Computed values

compound & space group & case & method & remark & highest optical phonon frequency at Γ [cm⁻¹] & measured \\
\hline
HfTa3C4 & Pm-3m & at 5 GPa & PET-OMAD-S (machine-learned potential) & without LO-TO splitting & 675 & - \\
MnFePdNi₅ & Immm & - & MACE-MPA-0 (machine-learned potential) & without LO-TO splitting & 293 & - \\
tausonite (SrTiO₃) & - & +1% equibiaxial strain in (001) & GGA-PBE & without LO-TO splitting & 509 & unstrained SrTiO3 (cubic perovskite, Pm-3m): highest zone-centre phonon 546.1 cm⁻¹ (single crystal, 300 K, FTIR reflectivity) \\
ordered W₀.₅Mo₀.₅O₃ & P4mm & at 4.5 GPa & DFT-LDA & without LO-TO splitting & 1071 & - \\
ZrS₂ & - & 2D slab, uniaxial strain of -0.75% parallel to the shortest primitive vector & DFT-LDA & without LO-TO splitting & 352 & - \\
ThSbS & P4/nmm & on the lattice of ThSbSe & GGA-PBEsol & without LO-TO splitting & 228 & - \\
Co₂P & Fm-3m & - & GGA-PBE & without LO-TO splitting & 401 & - \\
ZrTi2Mo2N5 & C2/m & - & PET-OMat-S (machine-learned potential) & without LO-TO splitting & 670 & - \\
WSiAs & P4/nmm & - & PET-OMAD-S (machine-learned potential) & without LO-TO splitting & 459 & - \\
Ge & Ia-3 & - & Tersoff (force field) & without LO-TO splitting & 300 & Ge (diamond cubic, Fd-3m): highest zone-centre phonon 300.5 cm⁻¹ (300 K, micro-Raman spectroscopy) \\
tetragonal BiOI & P4/nmm & - & PBE+D3(BJ) & without LO-TO splitting & 429 & - \\
InGaS2 & P63mc & - & r²SCAN+rVV10 & without LO-TO splitting & 330 & - \\
Cs₂AgBiCl₆ & Fm-3m & at the lattice parameters of Cs₂AgInCl₆ & r²SCAN & without LO-TO splitting & 314 & unstrained Cs2AgBiCl6 (Fm-3m): highest zone-centre phonon 282 cm⁻¹ (powder, Raman) \\
ordered Ta₀.₇₅Nb₀.₂₅Co₂ & P3m1 & - & PET-OMat-S (machine-learned potential) & without LO-TO splitting & 357 & - \\
ordered Sn₀.₅Si₀.₅O₂ & P2 & - & rigid-ion Morse (force field) & without LO-TO splitting & 1005 & - \\
cubic perovskite RbZnF₃ & Pm-3m & - & r²SCAN+D4 & without LO-TO splitting & 381 & - \\
RuTe2 & Pa-3 & +3% biaxial strain in the (001) plane, other dimensions held & GGA-PBE & without LO-TO splitting & 206 & unstrained RuTe2 (Pa-3): highest zone-centre phonon 247 cm⁻¹ (single crystal, 80 K, far-infrared reflectance peak) \\
galena (PbS) & Fm-3m & - & PET-OMat-S (machine-learned potential) & without LO-TO splitting & 42 & highest zone-centre phonon 65.04 cm⁻¹ (300 K, zone-centre TO phonon) \\
CdZn₂S₂Se & Imm2 & at the lattice parameters of MgZn₂S₂Se & GGA-PBEsol & without LO-TO splitting & 329 & - \\
Cu₂InGaO₄ & P-3m1 & +2.4% equibiaxial strain in (10-10) & r²SCAN+rVV10 & without LO-TO splitting & 696 & - \\
trigonal Te & P3121 & - & DFT-LDA & without LO-TO splitting & 126 & highest zone-centre phonon 142 cm⁻¹ (crystalline tellurium, Raman scattering) \\
HfSiO₄ & F-43m & - & GGA-PBEsol & without LO-TO splitting & 1071 & HfSiO4 (I41/amd): highest zone-centre phonon 1022 cm⁻¹ (powder, Raman spectroscopy) \\
CoAgRu₂ & P6/mmm & - & MACE-MPA-0 (machine-learned potential) & without LO-TO splitting & 309 & - \\
BaCdC2O6 & R-3m & - & PBEsol+D3(BJ) & without LO-TO splitting & 1429 & - \\
Hf₂TiSiO₈ & Cmm2 & - & GGA-PBEsol & without LO-TO splitting & 831 & - \\
W₂PtNi & Pmmm & +1% equibiaxial strain in (001) & PET-OMat-S (machine-learned potential) & without LO-TO splitting & 218 & - \\
alpha-CaF₂ & - & +2.4% equibiaxial strain in (001), other strain components zero & GGA-PBEsol & without LO-TO splitting & 311 & unstrained CaF2 (fluorite, Fm-3m): highest zone-centre phonon 320 cm⁻¹ (Raman spectroscopy) \\
MgSc₂S₄ & Fd-3m & - & GGA-PBEsol & without LO-TO splitting & 364 & - \\
WMoTe4 & P-6m2 & +0.8% uniaxial strain along [1-100] & rVV10 & without LO-TO splitting & 271 & - \\
CoPtPdNi & Pm & - & EAM (force field) & without LO-TO splitting & 259 & - \\
Zr₂MoN₃ & Immm & - & MACE-MPA-0 (machine-learned potential) & without LO-TO splitting & 455 & - \\
InAlO₃ & Pm-3m & - & SevenNet-0 (machine-learned potential) & without LO-TO splitting & 732 & - \\